DFT results

trigonal In4TeSeS2 (P3m1), P3m1 order with 12% unlike pairs
functional: LDA
remark: doubtful: it includes the strain energy of another functional's geometry
formation energy from the elements: -0.48 eV atom⁻¹

orthorhombic Mg4S2SeTe (Imma), Imma order with 62% unlike pairs
functional: GGA-PBEsol
formation energy from the elements: -1.20 eV atom⁻¹

Cu3SbS4 (I-43m)
functional: rSCAN
formation energy from the elements: 0.23 eV atom⁻¹
measured: Cu3SbS4 (I-42m): formation enthalpy -248 kJ/mol (powder, 298 K, EMF)

Y2CrCoO6 (P-6m2)
functional: r²SCAN
remark: doubtful: it includes the strain energy of another functional's geometry
formation energy from the elements: -2.68 eV atom⁻¹

TaMoCo6 (P4/mmm)
functional: GGA-PBE
formation energy from the elements: -0.13 eV atom⁻¹

ZrTi3Si2Ge2 (Pmm2)
functional: GGA-PBE
formation energy from the elements: -0.48 eV atom⁻¹

tetragonal AlCuPt6 (P4/mmm)
functional: GGA-PBE
remark: doubtful: it includes the strain energy of another functional's geometry
formation energy from the elements: -0.36 eV atom⁻¹

Mn5FeSn2 (Amm2)
functional: LDA
remark: doubtful: it includes the strain energy of another functional's geometry
formation energy from the elements: 0.51 eV atom⁻¹

orthorhombic ZrGeO4 (Pmn2_1)
functional: GGA-PBE
formation energy from the elements: -2.45 eV atom⁻¹

cubic AlScO3 (Pm-3m)
functional: PW91
formation energy from the elements: -2.96 eV atom⁻¹

Ge3SiO8 (Pmm2)
functional: r2SCAN+rVV10
formation energy from the elements: -2.18 eV atom⁻¹

Al4N2PAs (Imm2)
functional: PBE+D3(BJ)
formation energy from the elements: 0.30 eV atom⁻¹

MnCoNi6 (P4/mmm)
functional: GGA-PBEsol
remark: doubtful: it includes the strain energy of another functional's geometry
formation energy from the elements: -0.02 eV atom⁻¹

Ti3Cu3Ga2B (Amm2)
functional: r²SCAN
remark: doubtful: it includes the strain energy of another functional's geometry
formation energy from the elements: -0.19 eV atom⁻¹

B20 RuSi
functional: LDA
remark: doubtful: it includes the strain energy of another functional's geometry
formation energy from the elements: -0.68 eV atom⁻¹
measured: RuSi (phase not stated): formation enthalpy -84.098 kJ/mol

tetragonal ZnSn2CdO4 (P4mm)
functional: LDA
remark: doubtful: it includes the strain energy of another functional's geometry
formation energy from the elements: -1.12 eV atom⁻¹

hexagonal SnO2 (P6_3mc)
functional: PBE+D3(BJ)
formation energy from the elements: -1.57 eV atom⁻¹
measured: SnO2 (rutile, P42/mnm): formation enthalpy -138.8 kcal/mol

Ge5Si2C3 (R3m)
functional: PBE+D3(BJ)
remark: doubtful: it includes the strain energy of another functional's geometry
formation energy from the elements: 0.51 eV atom⁻¹

trigonal GaB3N2Sb2 (P3m1)
functional: LDA
formation energy from the elements: 0.23 eV atom⁻¹

trigonal Mo3VSTe7 (P3m1)
functional: rev-vdW-DF2
formation energy from the elements: -0.33 eV atom⁻¹

trigonal Ga3InSeS3 (P3m1)
functional: PBEsol+D3(BJ)
formation energy from the elements: -0.62 eV atom⁻¹

cubic WFeBa2O6 (Fm-3m)
functional: LDA
remark: doubtful: it includes the strain energy of another functional's geometry
formation energy from the elements: -2.86 eV atom⁻¹

orthorhombic Sn3Ni2Fe (Cmmm)
functional: r²SCAN
remark: doubtful: it includes the strain energy of another functional's geometry
formation energy from the elements: 0.00 eV atom⁻¹

Mg2ZrVS6 (R3)
functional: r²SCAN
remark: doubtful: it includes the strain energy of another functional's geometry
formation energy from the elements: -1.44 eV atom⁻¹

orthorhombic CoCu2SiO4 (Pmn2_1)
functional: PBE+U
formation energy from the elements: -1.66 eV atom⁻¹

SnS, free-standing 2D crystal
functional: GGA-PBEsol
formation energy from the elements: -0.41 eV atom⁻¹

tetragonal Cu2GePAs (P4mm)
functional: PET-MAD-S 1.6 (machine-learned potential)
formation energy from the elements: 0.17 eV atom⁻¹

rhombohedral PbCdFe4Mn2 (R-3m)
functional: GGA-PBE
formation energy from the elements: 0.45 eV atom⁻¹

orthorhombic In2GaSb3 (Cmcm)
functional: r2SCAN+D3(BJ)
remark: doubtful: it includes the strain energy of another functional's geometry
formation energy from the elements: 0.07 eV atom⁻¹

Pb3C2Ge (P3m1)
functional: PET-MAD-S 1.6 (machine-learned potential)
remark: doubtful: it includes the strain energy of another functional's geometry
formation energy from the elements: 1.14 eV atom⁻¹

tetragonal PbHfSr2O6 (I4/m)
functional: SevenNet-0 (machine-learned potential)
formation energy from the elements: -2.57 eV atom⁻¹

trigonal WSnPtSe6 (P3m1)
functional: rev-vdW-DF2
formation energy from the elements: -0.26 eV atom⁻¹